GGA-PBEsol gives Y4Ni2Si3Ge [Cm] (remark: doubtful: the run may have ended in a false, metastable or unconverged electronic or spin state) a spin polarisation near the Fermi level of 0.65 % and a largest spin moment on one atom of 0.018 μB.
r2SCAN+rVV10 gives a neutral vacancy on the rhodium sublattice (V_Rh) in Nb₆MnRh [Pm3̄, no. 200] (32-atom simulation cell, with respect to the elemental phases) a formation energy of 5.0 eV.
WC predicts that a neutral platinum antisite on the palladium site (Pt_Pd) (5-fold site) in Ca₂PtPd₃Si₄ [P4̄m2, no. 115] (40-atom simulation cell, with respect to the elemental phases) (remark: doubtful: it includes the strain energy of another functional's geometry) has a formation energy of -0.6 eV.
HSEsol predicts that the (110) face of YPtPdIn [F4̄3m, no. 216] (7.1 Å thick film) has a density of states within about 0.2 eV of the Fermi level of 0.497 states/eV per atom.
GGA-PBEsol predicts that the (0001) face of Ti₃AsSe₃ [P6₃/m, no. 176] (7.0 Å thick film) has a density of states within about 0.2 eV of the Fermi level of 1.113 states/eV per atom.
r2SCAN meta-GGA gives ZrRu₁₇ [C2/m, no. 12] (near pair) (remark: doubtful) an interaction energy of the pair (negative for attraction) of 0.226 eV.
DFT-LDA predicts that the (010) surface of CuIn2Se3Cl [Cm] (6.1 Å film) has an electron affinity of 4.6 eV.
r2SCAN meta-GGA gives an arsenic atom occupying an antimony lattice site (As_Sb) in Hf₄Bi₂SbP [P3̄m1, no. 164] (substituted fraction x = 1/4) a density of states within about 0.4 eV of the Fermi level of 0.305 states/eV per atom.
GGA-PBEsol predicts that Zr substituting for V (15-fold site) in V6Cr7 [R-3m] (1 in 24) has a density of states within about 0.4 eV of the Fermi level of 1.074 states/eV per atom.
r2SCAN meta-GGA predicts that the (110) face of ScFeIrRh [F4̄3m, no. 216] (4.4 Å thick film) has a density of states within about 0.2 eV of the Fermi level of 0.619 states/eV per atom, a spin polarisation near the Fermi level of -9.75 % and a largest spin moment on one atom of 3.354 μB.
r2SCAN+SOC predicts that a neutral vacancy on the strontium sublattice (V_Sr) in SrAg₂Al₅ [Immm, no. 71] (32-atom simulation cell) has a density of states within about 0.4 eV of the Fermi level of 0.281 states/eV per atom.
HSE06 hybrid DFT predicts that a neutral S vacancy (site 1 of 2) in Cd8S3Se3Te2 [Pm] (32-atom cell) has a mean outward shift of the defect site's first shell of neighbours of -0.208 Å and a largest shift of a host atom of 0.576 Å.
HISS gives a neutral S vacancy (site 2 of 2) in Cd3S2Te [P63mc] (48-atom cell) a calculated widest gap near the Fermi level of 1.177 eV and a calculated gap between filled and empty levels of 1.177 eV.
HSE06 hybrid DFT gives a mercury atom occupying a gallium lattice site (Hg_Ga) (site 2 of 3) in Ga₃AlP₂Sb₂ [Pmm2, no. 25] (16.7% Hg-doped) a calculated gap between filled and empty levels of 0.000 eV.
BEEF-vdW predicts that the (100) face of CoGe [Pnma, no. 62] (13.4 Å thick film) has a calculated band gap of 0.0 eV. When bulk CoGe (P213) is measured, the band gap is 0 eV (metallic, no gap).
r2SCAN meta-GGA gives the (100) face of YNbN₂ [Pnma, no. 62] (8.4 Å thick film) a mean distance to the nearest neighbour of 2.053 Å, a distance between the film's outermost nuclei of 7.221 Å and a shortest distance between two atoms of 1.809 Å.